Computed values

| Formula | Space group | Case | Method | Result | lab value |
|---|---|---|---|---|---|
| palladium selenate | No. 15 | - | HSE06 hybrid DFT | computed VBM–CBM gap 3.3 eV | - |
| SmMn₄Al₈ | No. 139 | - | r2SCAN meta-GGA | theoretical density 4.77 g cm⁻³; energy above the convex hull of competing phases 0 meV per atom; electronic DOS g(EF) 0.31 per eV per atom | - |
| Ti2TaNb | Fm-3m | - | DFT (PBE) | theoretical density 8.77 g cm⁻³; energy above the convex hull of competing phases 100 meV per atom; cohesive energy (E_coh) 6.32 eV per atom; electronic DOS g(EF) 2.15 per eV per atom | - |
| La₂OF₄ | No. 9 | - | r2SCAN meta-GGA | heat of formation -4.3 eV per atom | - |
| cesium telluride | No. 136 | - | DFT (PBE) | theoretical density 2.94 g cm⁻³; energy above the convex hull of competing phases 93 meV per atom; cohesive energy (E_coh) 2.23 eV per atom | Cs2Te (Pnma): density 4.3 g/cm³ (pycnometric) |
| Bi2O3 | C2/c | - | r2SCAN+rVV10 | cell volume per atom 16 Å³/atom | Bi2O3 (P-421c): volume 16.88 Å³/atom (diffraction) |
| EuPS₃ | No. 14 | - | DFT (PBE) | cell volume per atom 24 Å³/atom | volume 23.32 Å³/atom (diffraction) |
| rubidium fluoride | No. 160 | - | r2SCAN+rVV10 | computed minimum direct energy gap 6.32 eV | RbF (Fm-3m): band gap 10.4 eV |
| SrGaPbH | No. 156 | - | HSE06 hybrid DFT | computed VBM–CBM gap 0.0 eV | - |
| Sr₅NbN₅ | No. 57 | - | HSE06 hybrid DFT | computed minimum direct energy gap 2.13 eV; theoretical density 4.77 g cm⁻³; energy above the convex hull of competing phases -69 meV per atom | - |
| SrY₂TiO₆ | No. 146 | - | a learned potential, on a structure that the potential relaxed and DFT didn't | MLIP-relaxed volume (no DFT relaxation) 13.18 Å³/atom; formation energy from a machine-learning potential on its own relaxed structure without DFT relaxation -3.621 eV per atom; machine-learned force field energy above the hull of competing phases (MLFF-optimised geometry, not optimised by DFT) 110 meV per atom | - |
| Ca₄Ni₃C₅ | No. 12 | - | r2SCAN meta-GGA | cell volume per atom 16 Å³/atom | - |
| MoCrCo₂B₆ | No. 38 | - | DFT (PBE) | cell volume per atom 8 Å³/atom | - |
| copper(III) fluoride | No. 227 | - | r2SCAN meta-GGA | theoretical density 3.25 g cm⁻³; energy above the convex hull of competing phases 26 meV per atom; cohesive energy (E_coh) 3.27 eV per atom | - |
| LaRhSiH | No. 129 | - | r2SCAN meta-GGA | cell volume per atom 17 Å³/atom | - |
| Ba₂ZrSnO₆ | No. 225 | - | HSE06 hybrid DFT | computed VBM–CBM gap 5.9 eV | BaZr0.5Sn0.5O3 (alloy, Pm-3m): band gap 4.2 eV (UV-vis diffuse reflectance at room temperature) |
| WFeP | No. 62 | - | DFT (PBE) | cell volume per atom 12 Å³/atom | - |
| K2MnF4 | I4/mmm | double counting: following, kelvin: 600 | PBEsol+DMFT at 600 K, paramagnetic | paramagnetic DMFT band gap 6.2 eV; largest long-time local moment (z component, paramagnetic DMFT) 4.9 Bohr magnetons; highest DMFT-calculated instantaneous local moment along the quantization axis 4.92 Bohr magnetons | - |
| FePdF₅ | No. 5 | - | r2SCAN+U | max. atomic moment 3.97 Bohr magnetons; μ0M 0.39 T | - |
| La3Ni2O6 | I4/mmm | double counting: following, kelvin: 600 | PBEsol+DMFT at 600 K, paramagnetic | paramagnetic DMFT band gap 0.0 eV; largest long-time local moment (z component, paramagnetic DMFT) 1.4 Bohr magnetons; highest DMFT-calculated instantaneous local moment along the quantization axis 1.62 Bohr magnetons | - |
| BaMgZn₄P₄ | No. 164 | - | r2SCAN meta-GGA | net magnetization 0.0 μB/atom | - |
| NaV4O8 | Pm | - | r2SCAN+U | cell volume per atom 10 Å³/atom | - |
| PbAs₂O₆ | No. 162 | - | HSE06 hybrid DFT | computed VBM–CBM gap 4.0 eV | - |
| Mn₂FeNi | No. 123 | - | r2SCAN meta-GGA | cell volume per atom 13 Å³/atom | - |